First-principles data

formula, space group, system, experimental value, method, remark, result
Hg1 Se1 Te1 Zn1, P3m1, -1.5% biaxial strain in the (11-20) plane, -, rev-vdW-DF2, -, "average in-plane normal stress (+ tensile, − compressive) -1.000 GPa"
Ru2NiGe2Si, P3m1, -, -, PBE, -, electronic density of states near the Fermi level (within about 0.2 eV) 0.961 states/eV per atom
PdSeS, Pca21, +2% biaxial strain in the (001) plane, -, LAK, doubtful, electronic density of states near the Fermi level (within about 0.4 eV) 0.247 states/eV per atom
α-germanium telluride, R3m, -1.6% biaxial strain in the (11-20) plane, unstrained GeTe (Fm-3m): volume 26.81 Å³/atom (diffraction), PBEsol, -, atomic volume 25.6 Å³ per atom
Ge1 Hg1 S2, -, two-dimensional (2D) nanosheet, -, PBEsol, doubtful, ionization energy 5.81 eV
Ca4 Se3 Te1, Cm, -, -, HSE06@PBE, -, calculated smallest valence-to-conduction band gap at the same k-point 3.308 eV
TaNb2CN2, Imm2, -, -, PBE, -, atomic volume 11.0 Å³ per atom
B2 N1 P1, Cm, -, -, r²SCAN+rVV10, -, calculated Eg 0.00 eV
cadmium tin nitride, R3m, -, -, MACE-MPA-0 (machine-learned potential), without LO-TO splitting, highest optical phonon frequency at Γ 600 cm⁻¹
intermetallic Mg5Pb, R32, -, -, WC, doubtful, electronic density of states near the Fermi level (within about 0.2 eV) 0.476 states/eV per atom
RuCuCo, P3m1, -, -, PBEsol, -, electronic density of states near the Fermi level (within about 0.4 eV) 1.094 states/eV per atom; maximum site-projected spin moment 1.504 μ_B
intermetallic Be4CuAl, F-43m, -3% biaxial strain in the (110) plane, -, PBE, doubtful, strain energy 18.05 meV per atom